Calculated properties

Compound & Space group & System & experiment & Theory & Result \\
\hline
Al3PtU2 & P63/mmc, hexagonal & - & - & DFT-r2SCAN & formation energy from the elements -0.60 eV/atom \\
AgBSe2 & Cc, monoclinic & - & - & r2SCAN+rVV10 & formation energy from the elements -0.13 eV/atom \\
N7OTi8 & Fm-3m, cubic & - & - & r2SCAN+rVV10 & bulk modulus K 289 GPa \\
GeNi16P5(30-1) surface & P-1, triclinic & NSP calculation & - & DFT-r2SCAN & surface formation energy 1.86 J/m² \\
Ni4PSi & Pnma, orthorhombic & - & - & DFT-r2SCAN & elastic shear modulus 65 GPa; elastic modulus (E) 176 GPa \\
Cd2CuGaTe4 & I-42m, tetragonal & - & - & the study of doping limits (r2SCAN, against HSE06's band edges) & upper limit of the Fermi level under n-type doping, measured down from the CBM 0.372 eV; p-type doping limit above the VBM 0.23 eV \\
CoPt2 & I4/mmm & - & - & DFT-r2SCAN & formation energy from the elements -0.15 eV/atom \\
AlLi5O8Si2 & C2, monoclinic & - & - & DFT-r2SCAN & volume per atom 10.1 A^3/atom \\
N2O2S2Se & C2/c, monoclinic & Ge incorporated on the N sublattice & - & the study of a defect (r2SCAN+rVV10, against HSE06's band edges) & defect formation energy E_f (EF at midgap, most favorable chemical potentials) 3.87 eV \\
BaInO6SbSr & F-43m, cubic & - & - & DFT-r2SCAN & elastic shear modulus 88 GPa; elastic modulus (E) 221 GPa \\
HfNZr2 & C2221, orthorhombic & - & - & DFT-r2SCAN & volume per atom 18.0 A^3/atom \\
BeGaIr2 & Fm-3m, cubic & - & - & DFT-r2SCAN & bulk modulus K 262 GPa \\
Hf3O8Sr2 & C2/m, monoclinic & - & - & DFT-r2SCAN & volume per atom 15.2 A^3/atom \\
MgNi2Si2 & I4/mmm & (102) surface, no spin & - & DFT-r2SCAN & WF 4.31 eV \\
LaAlGe (lanthanum aluminum germanide) & I41md, tetragonal & - & - & DFT-r2SCAN & density ρ 5.60 g/cm^3; formation energy ΔEcp relative to the most competing phases -65 meV/atom; cohesive energy per atom 4.60 eV/atom; N(EF) 0.12 per eV per atom \\
Ag2CuPS4 & I-4 & - & - & DFT-r2SCAN & net spin moment 0.00 μB/atom \\
Pd8Ta(301) surface & I4/mmm, tetragonal & - & - & DFT-r2SCAN & WF 4.93 eV \\
Mn2Ga2S5 & P-3m1 & - & - & r2SCAN+rVV10 & equilibrium crystal shape (ECS) elongation 1; Wulff shape flatness 4.17; dominant facet family's share of the equilibrium crystal shape (ECS) area 70 %; mean specific surface energy of the Wulff polyhedron 0.28 J/m²; formation energy at a particle size of 5 nm -0.879 eV/atom; sphericity Ψ of the equilibrium particle shape 0.64 \\
Be3Te4Zn & P-43m, cubic & I incorporated on the Te sublattice & - & the study of a defect in HSE06 (with r2SCAN's lattice and size correction) & depth of the defect donor level from the conduction band edge (HSE06 hybrid functional) 0.24 eV; defect acceptor ionization energy EA − EV calculated with HSE06 2.45 eV; deepest defect energy level above the VBM or below the CBM, whichever is closer (DFT-HSE06) 0.24 eV \\
BiO3Y & R3c, rhombohedral & interstitial Mg & - & r2SCAN, against HSE06's band edges & donor depth below Ec 1.49 eV; deepest defect level measured from the nearest band edge 1.49 eV \\
Ca2YSbO6 & R-3 & (01-12) surface, on: anion & - & DFT-r2SCAN & E_ads(H) on an anion -0.50 eV \\
Rb2Se3 & Cmc21, orthorhombic & - & - & r2SCAN+rVV10 & formation energy from the elements -0.97 eV/atom \\
Li2CaGeO4 (lithium calcium germanate) & I-42m, tetragonal & - & volume 10.89 Å³/atom (diffraction) & r2SCAN+rVV10 & volume per atom 10.7 A^3/atom \\
Cu7O12Sr(110) surface & Im-3, cubic & - & - & DFT-r2SCAN & surface formation energy 1.04 J/m² \\
BiCu2O4(211) surface & I41/a, tetragonal & slab: large & - & learned potential, on a structure that it relaxed and DFT didn't & E_ads(H) from an ML potential on its own relaxed geometry without DFT relaxation -2.18 eV; adsorption energy of CH3 predicted by a machine-learned interatomic potential on its own optimized structure, with no DFT optimization -0.95 eV; adsorption energy difference (H minus CH3) from a machine-learning interatomic potential at its own optimized geometry without DFT reoptimization -1.24 eV \\
RhTi7 & Immm, orthorhombic & - & - & DFT-r2SCAN & formation energy from the elements -0.20 eV/atom \\
ZrTi2O & Cmmm & (021) surface & - & r2SCAN+rVV10 & WF 3.81 eV \\
Ca6GeO8 & Fm-3m, cubic & - & - & DFT-HSE06 & theoretical E_gap 4.37 eV \\
GaMg2N4P & Pmn21, orthorhombic & - & - & DFT-r2SCAN & density ρ 3.88 g/cm^3; formation energy ΔEcp relative to the most competing phases 34 meV/atom; cohesive energy per atom 4.57 eV/atom \\
HfSTe & P-3m1, trigonal & - & - & rev-vdW-DF2 & formation energy from the elements -1.21 eV/atom \\
TlSbTe2 (thallium antimony telluride) & R-3m, rhombohedral & - & - & r2SCAN+rVV10 & net spin moment 0.00 μB/atom \\
B2Nb3(100) surface & P4/mbm, tetragonal & - & B2Nb3 (P4/mbm): work function 3.3 eV (thermionic emission) & DFT-r2SCAN & WF 3.84 eV \\